First-principles data

compound & symmetry & case & theory & remark & result & measured \\
\hline
PbTiN$_2$ & R$\bar{3}$m & at 2 GPa & LDA & - & volume 12 Å³/atom & - \\
MnP-type NiSi & Pnma & +1% uniaxial strain along [001] & PBE & - & volume 12 Å³/atom & unstrained NiSi (Pnma): volume 12.10 Å³/atom (diffraction) \\
Sr$_2$ScNbO$_6$ & P4/mmm & - & PBE & - & volume 14 Å³/atom & - \\
OsAl$_2$ & Immm & - & WC & - & density of states within about 0.4 eV of the Fermi level 0.672 states/eV per atom; largest spin moment on one atom 0.000 μB & - \\
Na2MnCoAs2 & P-4m2 & -1.6% biaxial strain in the (110) plane & WC & doubtful & density of states within about 0.2 eV of the Fermi level 0.629 states/eV per atom; spin polarisation near the Fermi level 6.05 %; largest spin moment on one atom 2.588 μB & - \\
ordered PtGe$_{0.125}$Si$_{0.875}$ & Pm & - & PBE & - & volume 16 Å³/atom & - \\
InGaPAs & P3m1 & -0.8% biaxial strain in the (0001) plane & r²SCAN & - & calculated band gap 0.3 eV & - \\
CuPt-ordered InP$_{0.5}$As$_{0.5}$ & R3m & -1% uniaxial strain along [0001] & PBE0 & - & calculated band gap 1.3 eV & - \\